{"formula": "SrIn2O4", "sg": "Pnma, orthorhombic", "case": "+0.8% (001) biaxial strain", "xc": "DFT-PBEsol", "theoretical band gap [eV]": 1.88, "lab value": "unstrained SrIn2O4 (orthorhombic, Pnma): band gap 3.67 eV (powder, diffuse reflectance)"}
{"formula": "ordered Ca2SnTe0.5Se2.5", "sg": "C2/m, monoclinic", "xc": "DFT-HSE06", "theoretical band gap [eV]": 1.72}
{"formula": "BaSrF4", "sg": "P4/mmm", "xc": "DFT-PBEsol", "theoretical band gap [eV]": 6.54}
{"formula": "FeCo4Ge3", "sg": "P4/mmm, tetragonal", "xc": "HSE12s", "theoretical band gap [eV]": 0.00}
{"formula": "BaCaPF", "sg": "P4/nmm", "xc": "DFT-HSE06", "theoretical band gap [eV]": 2.34}
{"formula": "GeAs2", "sg": "Pa-3, cubic", "case": "at the lattice parameters of SiAs2", "xc": "DFT-PBEsol", "theoretical band gap [eV]": 0.00, "lab value": "unstrained GeAs2 (Pbam): band gap 1.06 eV"}
{"formula": "VWRhNi", "sg": "Pmmm, orthorhombic", "case": "at the lattice parameters of VWRhPt", "xc": "HSE12", "theoretical band gap [eV]": 0.00}
{"formula": "ordered Ta0.5Nb0.5Mo4", "sg": "Cmmm, orthorhombic", "case": "under biaxial strain of +2% in the (001) plane, other dimensions fixed", "xc": "DFT-HSE06", "theoretical band gap [eV]": 0.00}
{"formula": "AgAl", "sg": "Amm2", "xc": "DFT-PBEsol", "theoretical band gap [eV]": 0.00}
{"formula": "ScAl5N6", "sg": "P-4m2", "case": "-1.6% biaxial strain in the (110) plane", "xc": "MS1", "theoretical band gap [eV]": 2.98}
{"formula": "Cs2KLuCl6", "sg": "Fm-3m, cubic", "xc": "RS-DDH", "theoretical band gap [eV]": 8.36}
{"formula": "SrMgAgSn2", "sg": "I-4m2, tetragonal", "case": "[001] axis strained uniaxially by -1.5%", "xc": "DFT-HSE06", "theoretical band gap [eV]": 0.00}